PET-OMat-S (machine-learned potential) run on O2Ti-II finished: VRH shear modulus G = 79.57 GPa, Hill-averaged Young's modulus = 210.8 GPa, isotropic Poisson ratio (VRH) = 0.325, longitudinal wave speed cL in a polycrystal = 8.536 km/s, transverse elastic wave velocity in the polycrystal = 4.351 km/s, Debye temperature from elastic wave velocities = 662.5 K; vs measured: O2Ti (P42/mnm): Debye temperature = 781 K (from elastic constants, from Voigt-Reuss-Hill speeds of measured elastic constants); O2Ti (phase not stated): Poisson's ratio = 0.28 (polycrystal, 298 K), longitudinal speed of sound = 9.26 km/s (298 K); O2Ti (rutile, P42/mnm): shear modulus = 113.6 GPa (298 K), transverse speed of sound = 5.15 km/s (polycrystal); O2Ti (tetragonal): Young's modulus = 287 GPa (polycrystal, 293 K)
GGA-PBE run on GeO4Sn in No. 14, (100) in-plane biaxial strain of +0.75% finished: volume = 11.2 Å³/atom
MACE-MPA-0 (machine-learned potential) run on hcp Hf in P63/mmc finished: lowest optical phonon frequency at Γ (imaginary shown as negative) = 58.39 1/cm
GGA-PBE run on A15 GaMo3 finished: volume = 15.3 Å³/atom; vs measured: volume = 15.06 Å³/atom (65 K, diffraction)
DFT-LDA run on Se2Zr in No. 137 finished: volume = 23.2 Å³/atom
GGA-PBE run on low cristobalite (O2Si), [110] axis strained uniaxially by +2% (remark: doubtful: the reference from which the result counts may be unsound) finished: ΔE vs. the undeformed cell = 0.999 meV per atom, σ (uniaxial, tension positive) = 1.071 GPa
r2SCAN meta-GGA run on Nb2O9Sr4 in No. 164 finished: volume = 15.4 Å³/atom
PBE+D3(BJ) run on HfI2P2Sn in No. 6 finished: E_f = -0.48 eV atom⁻¹